Calculated properties

Formula; Symmetry; Case; experiment; Functional; Remark; Result
trigonal Zn6PtCa2; P-3m1, No. 164; -; -; r²SCAN; -; "V_zz(Pt) -0.64 ×10²¹ V/m²; Pt quadrupolar asymmetry parameter η_Q 0.00"
TlTi2(PO4)3; R-3c; at 300 K; -; r²SCAN; -; "median MFP of heat-carrying phonons 2.7 nm; median phonon lifetime (heat-carrying modes) 1.1 ps"
alpha-germanium telluride; -; n-type carriers; -; HSE06 + spin-orbit coupling; -; (S²σ/τ)_max at T = 300 K subject to abs(S) ≥ 100 μV/K 10 ×10¹⁰ W/(m K² s)
trigonal Ir2Rh7; P-31m, No. 162; 193Ir nuclear gamma resonance (NGR) spectrum; -; r²SCAN; -; "ΔE_Q(Ir) 0.23 mm/s; V_zz(Ir) 1.51 ×10²¹ V/m²; Ir quadrupolar asymmetry parameter η_Q 0.00"
tetragonal RhYCa2Sr; P4/mmm, No. 123; -; -; r²SCAN; -; "worst-axis resistivity scaling figure of merit ρ_0 × λ 31.0 ×10⁻¹⁶ Ω m²; spin polarisation of the current -34 %"
orthorhombic Cu5NiMg6; Immm, No. 71; -; -; r²SCAN; -; energy of the lowest plasmon mode 12.57 eV
C (111) [Fd-3m]/MgTe (10-10) [P6_3mc] interface; -; -; -; r²SCAN+rVV10; -; potential step due to the interface dipole -0.41 eV
rhombohedral chromium diselenide (CrSe2); R3m, No. 160; -; -; r²SCAN+rVV10; -; "1D u_rms(Cr) at 298 K 0.084 Å; 1D u_rms(Se) at 298 K 0.090 Å"
rhombohedral Co8ZrSc3; R3m, No. 160; -; -; r²SCAN + spin-orbit coupling; -; "m_orb(Zr) for M ∥ c -0.020 μ_B; zirconium orbital moment m_orb for S ∥ a -0.021 μ_B"
V2Ir2Pd; P4/mbm; 193Ir Mössbauer spectrum; -; r²SCAN; -; "ΔE_Q(Ir) -0.68 mm/s; V_zz(Ir) -4.34 ×10²¹ V/m²; Ir quadrupolar asymmetry parameter η_Q 0.26"
Mg6AuIn; P4/mmm; -; -; r²SCAN; -; "V_zz(Au) 2.32 ×10²¹ V/m²; Au quadrupolar asymmetry parameter η_Q 0.00; size of the Au NMR quadrupolar coupling C_Q 30.6 MHz; highest nuclear quadrupole resonance frequency of gold 15.3 MHz"
Cu2ZnSnS4; I-42m; Al on Sn's site; -; HSE06; -; "ε(0/−) − E_v 0.07 eV; E_c − ε(0/−) 1.08 eV"
orthorhombic GaZn2AuBa; Imm2, No. 44; 197Au nuclear gamma resonance (NGR) spectrum; -; r²SCAN; -; "ΔE_Q(Au) 3.13 mm/s; V_zz(Au) 28.5 ×10²¹ V/m²; Au quadrupolar asymmetry parameter η_Q 0.47"
triclinic Co2Rb5O4; P-1, No. 2; -; -; r²SCAN; -; "average volume of rubidium atoms by Bader partitioning 27.2 Å3; average volume of cobalt atoms by Bader partitioning 21.2 Å3; average volume of oxygen atoms by Bader partitioning 18.3 Å3"
berlinite (aluminum phosphate); P3_121, No. 152; substitutional titanium impurity at the aluminum site (Ti_Al), optimal growth conditions for forming the defect; -; r²SCAN with HSE06 band edges; -; formation energy at the VBM for charge state 0 1.10 eV
ZnTe (110) [F-43m] on GeTe (11-20) [R3m]; -; -; -; r²SCAN+rVV10 with HSE06 band edges; this method missed its lab check; valence band lineup (ZnTe measured from GeTe) -0.69 eV
monoclinic AuSb2O6; P2_1/c, No. 14; 197Au nuclear gamma resonance (NGR) spectrum; -; r²SCAN; -; "ΔE_Q(Au) -1.73 mm/s; V_zz(Au) -16.2 ×10²¹ V/m²; Au quadrupolar asymmetry parameter η_Q 0.24"
Sc4Zr3O12; P1; electrons; -; r²SCAN + spin-orbit coupling; -; "maximum power factor per unit relaxation time (PF/τ) at 600 K 7.2 ×10¹⁰ W/(m K² s); maximum power factor per unit relaxation time (PF/τ) at 900 K 8.5 ×10¹⁰ W/(m K² s)"
hexagonal MnPtGa; P63/mmc; -; -; PBE0; -; formation energy -0.77 eV/atom
Ga(010) on MgO(001) (rock salt structure); -; -; -; r²SCAN+rVV10 with HSE06 band edges; -; n-type Schottky barrier 3.53 eV
monoclinic BiHgCs2H; P2_1/m, No. 11; -; -; r²SCAN+rVV10; -; "V_zz(Hg) 64.4 ×10²¹ V/m²; Hg quadrupolar asymmetry parameter η_Q 0.17; size of the Hg NMR quadrupolar coupling C_Q 603 MHz; highest nuclear quadrupole resonance frequency of mercury 303 MHz"
monoclinic IrNi2Co7; C2/m, No. 12; -; -; r²SCAN + spin-orbit coupling; -; "Ni orbital moment for magnetization along [304] 0.046 μ_B; Ir orbital moment for magnetization along [304] 0.085 μ_B; Ni orbital magnetic moment (spin quantization axis along [−0.28 0 1]) 0.044 μ_B; Ir orbital magnetic moment (spin quantization axis along [−0.28 0 1]) 0.087 μ_B"
rhombohedral CdMgSe2; R3m, No. 160; native cadmium interstitial (Cd_i), optimal growth conditions for forming the defect; -; r²SCAN+rVV10 with HSE06 band edges; further charges may be stable; formation energy (E_F = E_g/2) 0.76 eV
tetragonal BeRh5Mg2B2; P4/mbm, No. 127; -; -; r²SCAN + spin-orbit coupling; The undoped crystal's own electrons and holes change the coefficient by 10 μV/K or more up to 10²¹ per cm³ at 300 K, up to 10²¹ at 600 K and up to 10²¹ at 900 K, and the second set's often at heavier doping and lower temperature too. Those values hang on the overlap, and on giving electrons and holes the same relaxation time. r2SCAN can close a real gap; undoped Seebeck coefficient at 300 K in the density-of-states scattering model -1 μV/K
orthorhombic Al5Ir6Hf; Immm, No. 71; -; -; r²SCAN; -; "V_zz(Hf) 1.45 ×10²¹ V/m²; Hf quadrupolar asymmetry parameter η_Q 0.76; size of the Hf NMR quadrupolar coupling C_Q 119 MHz; highest nuclear quadrupole resonance frequency of hafnium 23.9 MHz"
P-3m1 SrMg2Bi2(10-11) on I4/mcm BaTe2(100); -; -; -; r²SCAN+rVV10 with HSE06 band edges; this method missed its lab check; "valence band lineup (SrMg2Bi2 measured from BaTe2) 0.43 eV; conduction band lineup (SrMg2Bi2 measured from BaTe2) -0.15 eV"
beta-silver aluminate; -; -; band gap = 2.83 eV; GW (G0W0 from r²SCAN); -; "calculated smallest direct gap 3.47 eV; bandgap calculated with spin–orbit coupling (SOC) 3.11 eV; calculated direct band gap with SOC 3.39 eV"
hexagonal zinc sulfide (ZnS); P6_3mc, No. 186; -; -; r²SCAN; -; "conduction-band Fröhlich electron–phonon coupling constant 0.548; polaron mass for electrons 0.24 m_0"
cubic Os4ThAs12; Im-3, No. 204; temp. 600 K; -; r²SCAN; -; "frequency at 50% cumulative lattice thermal conductivity for 100 nm grains 79 1/cm; frequency at 90% cumulative lattice thermal conductivity for 100 nm grains 196 1/cm"
tetragonal Zn3IrLa4; P4/mmm, No. 123; -; -; r²SCAN; -; "intraband plasma frequency 3.54 eV; rms Fermi velocity ⟨v_F²⟩^(1/2) 3.79 ×10⁵ m/s; product of electrical resistivity ρ and carrier mean free path λ 16.1 ×10⁻¹⁶ Ω m²; minimum plasma energy ħω_p 2.88 eV; largest principal plasma frequency 3.82 eV; resistivity–mean free path product along the best axis 13.8 ×10⁻¹⁶ Ω m²"
tetragonal Pt3Co; P4/mmm, No. 123; -; Co0.25Pt0.75 (alloy, disordered fcc, Fm-3m): magnetic anisotropy constant = 0.25 MJ/m³ (perpendicular anisotropy energy, (111)-textured 200 Å-class film grown at 200 °C on Pt underlayer); r²SCAN + spin-orbit coupling; -; "magneto-crystalline anisotropy energy density K_MCA 4.34 MJ/m³; magnetocrystalline energy 1.6 meV per magnetic atom; anisotropy field B_a 18 T; κ (magnetic hardness) 3.78; BH_max limit 76 kJ/m³"
Fe2TiSi; Fm-3m; electrons; -; HSE06 + spin-orbit coupling; -; "thermoelectric power (TEP) at 600 K with doping of 1e+18 per cubic centimetre -769 μV/K; thermoelectric power (TEP) at 600 K with doping of 1e+19 per cubic centimetre -572 μV/K; thermoelectric power (TEP) at 600 K with doping of 1e+20 per cubic centimetre -382 μV/K; thermoelectric power (TEP) at 600 K with doping of 1e+21 per cubic centimetre -229 μV/K"